Simulation summary

Formula, Symmetry, Case, Theory, Calculated bandgap energy [eV], lab value
Nb3Sb4Ta, Pmm2, -, AM05, 0.00, -
zinc-blende GaP, F-43m, -, GW (G₀W₀@LDA), 2.27, "band gap 2.24 eV (sphalerite, 298 K)"
HfO4Ti, Pmmm, -, PBE0, 4.08, "HfO4Ti (orthorhombic, Pbcn): optical gap 3.42 eV (nanostructure, nanocrystalline sputtered film, allowed indirect transition, optical transmission)"
AlAs, P6_3mc, in the AlP lattice, GW (G₀W₀@LDA), 2.19, unstrained AlAs (F-43m): band gap 2.16 eV (298 K)
Be4Br3I5, P1, at 1 GPa, HSE06@PBE, 5.04, -
BGaIn2N4, Cm, -, GW (G₀W₀@PBE), 0.86, -
BaHf2O6Pb, Pmm2, -, GW (G₀W₀@PBEsol), 4.46, -
O4TaTi, Cmmm, "(100) in-plane biaxial strain of +1.5%, no out-of-plane cell relaxation", WC, 0.00, -
BaO6SnZr2, P4/mmm, at 4 GPa, PBE0@PBE, 5.02, -
tetragonal BiClO, P4/nmm, uniaxially strained by +1.5% along [110], HSE06@PBE, 3.60, unstrained BiClO (P4/nmm): band gap 3.22 eV
rock salt HV, -, -, HSE06 hybrid DFT, 0.00, -
HgSeTe7Zn7, Pm, "ε = +2% along [001], all other strain components zero", HSE06@PBE, 1.19, -
AlInN2, Cm, "Cm configuration, 58% heteroatomic pairs", PBE+D3, 1.30, "Al0.5In0.5N (alloy, wurtzite, P63mc): optical gap 2.56 eV (film, sputtered on sapphire, degenerate n-type 10^20-10^21 cm-3, Burstein-Moss shifted)"
MgO2Zn, P-6m2, uniaxially strained by -0.8% along [0001], GW (G₀W₀@PBEsol), 3.01, "MgO2Zn (alloy, P63mc): band gap 4.5 eV (film)"
CdMg3S2Se2, Cmm2, -, HSE06@PBE, 3.13, -
K2IrMoO6, P4/mmm, -, HSE06 hybrid DFT, 0.00, -